First-principles data

According to PBEsol, monoclinic AlGa<sub>3</sub>GeO<sub>8</sub> in #8 has a longitudinal sound velocity v<sub>l</sub> (polycrystalline) of 7.235 km/s, an aggregate shear-wave velocity V<sub>S</sub> of 3.958 km/s and a θ<sub>D</sub>^el of 597.6 K.
According to HSE06+D3, NiO2 in P63mc (+1.5% biaxial strain in the (0001) plane) has a theoretical minimum vertical band gap of 2.647 eV, an elastic strain energy of 6.408 meV/atom and an avg. in-plane stress (+ = tension) of 6.728 GPa.
According to PBEsol, hexagonal MoNiGa in #189 has a theoretical electronic band gap of 0.00 eV.
At the HSE06 level, trigonal Ni<sub>2</sub>Ga<sub>2</sub>Sn in #164 shows a density of states within about 0.2 eV of the Fermi energy of 0.183 states/eV per atom, a shear modulus (VRH average) of 49.56 GPa, a Hill-averaged Young's modulus of 131.2 GPa, an elastic modulus C<sub>11</sub> of 178.6 GPa, an elastic modulus C<sub>12</sub> of 92.93 GPa and an elastic modulus C<sub>13</sub> of 84.85 GPa.
According to PBEsol, tetragonal BeLiVO<sub>4</sub> in #82 (+1.5% biaxial strain in the (100) plane) has a volume per atom of 11.3 Å^3/atom.
At the PBEsol level, TiCdGa2 in P4/mmm shows a K<sub>0</sub> of 105 GPa.
At the HISS level, tetragonal Zr<sub>8</sub>CuAgGa<sub>2</sub> in #89 shows a theoretical electronic band gap of 0.00 eV.
At the LDA level, orthorhombic ordered Mg<sub>0.6</sub>Zn<sub>0.2</sub>Cd<sub>0.2</sub> in #44 (at 0.5 GPa) shows a density of states within about 0.2 eV of the Fermi energy of 0.311 states/eV per atom.
At the LAK level, CoPt2Ni in P2/m shows a net magnetization of 0.87 μ_B/atom.
At the SG4 level, tetragonal Ba<sub>2</sub>HfS<sub>2</sub>Se<sub>2</sub> in #139 (+2.4% biaxial strain in the (001) plane, other dimensions held) shows a lowest ω<sub>opt</sub>(Γ) (< 0 if imaginary) of 46.31 1/cm.
At the PBEsol level, orthorhombic Mn<sub>2</sub>Fe<sub>3</sub> in #69 (at 6 GPa) shows a theoretical electronic band gap of 0.00 eV.
According to BLYP, rhombohedral LaCoH<sub>6</sub> in #166 has a volume per atom of 9.0 Å^3/atom.
At the WC level, V3Mo2 in R-3m (-2.25% uniaxial strain along [0001]) shows a density of states within about 0.2 eV of the Fermi energy of 0.950 states/eV per atom.
At the LDA level, hexagonal LiAlS<sub>2</sub> in #194 shows an electron effective mass of 0.49 m_e.
At the N12 level, TaTi2Mo3Al2 in C2 shows a density of states within about 0.2 eV of the Fermi energy of 1.149 states/eV per atom.
At the r2SCAN level, orthorhombic LiSe in #71 shows a theoretical density of 3.707 g/cc, a mean distance to the closest neighbouring atom of 2.655 Å, a lattice parameter along the a axis of 3.851 Å, a unit-cell parameter b of 5.372 Å, a c-axis length of 7.442 Å and an average Li-site bond length (11 nearest neighbors) of 2.984 Å.
At the PET-OMat-S (machine-learned potential) level, orthorhombic MnInAl in #47 shows a shear modulus (VRH average) of 51.27 GPa, a Hill-averaged Young's modulus of 131.0 GPa, a Voigt-Reuss-Hill Poisson ratio ν<sub>VRH</sub> of 0.278, a longitudinal sound velocity v<sub>l</sub> (polycrystalline) of 5.315 km/s, an aggregate shear-wave velocity V<sub>S</sub> of 2.950 km/s and a θ<sub>D</sub>^el of 370.0 K.
At the LAK level, TiZrCrRu in P4mm shows a density of states within about 0.2 eV of the Fermi energy of 0.735 states/eV per atom, a ⟨v<sub>F</sub>⟩ of 3.132 10⁵ m/s, a spin polarisation of the electronic states near the Fermi level of -73.57 % and a highest spin magnetic moment among all atomic sites of 2.453 μ_B.
At the HSE06+BSE level, CdCN2 in R-3m shows a lowest direct exciton binding energy of 0.414 eV and a n<sub>BSE</sub>(589 nm) of 2.134.
According to PBEsol, rhombohedral KB<sub>2</sub>SbO<sub>6</sub> in #148 has an electron effective mass of 0.83 m_e.
According to PBEsol, Mo3Pb in Pm-3n (remark: without LO-TO splitting) has a highest-frequency Γ mode without LO–TO splitting of 214 1/cm.
At the MACE-MPA-0 (machine-learned potential) level, β-cristobalite SiO<sub>2</sub> in #122 (+1.6% biaxial strain in the (001) plane) shows a volume per atom of 16.2 Å^3/atom. In the lab, unstrained SiO2 (P3221) shows a volume of 13.03 Å³/atom (diffraction).
At the r2SCAN level, BaPdNiGa in R3m (remark: doubtful) shows a c-axis Drude plasma frequency of 1.919 eV.
At the PBEsol+D3 level, rhombohedral ordered Sr<sub>0.5</sub>Ca<sub>0.5</sub>S in #166 shows an electron effective mass of 0.37 m_e.
According to PBEsol, monoclinic V<sub>3</sub>Zn<sub>6</sub>Al<sub>2</sub>Ga in #12 (-2.25% biaxial strain in the (001) plane, other dimensions held) has a lowest ω<sub>opt</sub>(Γ) (< 0 if imaginary) of 126.7 1/cm.
At the DD-PBE0 level, monoclinic SnPtS<sub>3</sub>Se in #8 shows a theoretical electronic band gap of 1.12 eV.
According to sX-LDA, tetragonal BeAl<sub>2</sub>SiN<sub>4</sub> in #121 has a theoretical minimum vertical band gap of 4.449 eV.
According to PET-OMAD-S (machine-learned potential), CdIn4P4S in R3m (remark: without LO-TO splitting) has a highest-frequency Γ mode without LO–TO splitting of 326 1/cm.
At the BEEF-vdW level, La2AsBr2 in C2/m shows a theoretical electronic band gap of 0.00 eV.
According to r2SCAN+D3(BJ), hexagonal PdO<sub>2</sub> in #186 (+1.5% biaxial strain in the (0001) plane) has a lattice parameter along the a axis of 3.102 Å, a c-axis length of 8.246 Å, a theoretical density of 6.690 g/cc, a mean distance to the closest neighbouring atom of 2.023 Å, a minimum first-shell coordination distance d<sub>min</sub> of Pd of 2.023 Å and a maximum first-shell bond length around palladium of 2.023 Å. When unstrained PdO2 (rutile, P42/mnm) is measured, the density is 7.44 g/cm³ (powder, pycnometric).
At the MS0 level, BaPdSiGe2 in I4mm (+1% biaxial strain in the (100) plane) shows a density of states within about 0.2 eV of the Fermi energy of 0.372 states/eV per atom, an elastic strain energy of 1.779 meV/atom and an avg. in-plane stress (+ = tension) of 1.363 GPa.
At the PET-OMat-S (machine-learned potential) level, tetragonal Mg<sub>6</sub>LaZr in #123 shows a lowest ω<sub>opt</sub>(Γ) (< 0 if imaginary) of 42.17 1/cm.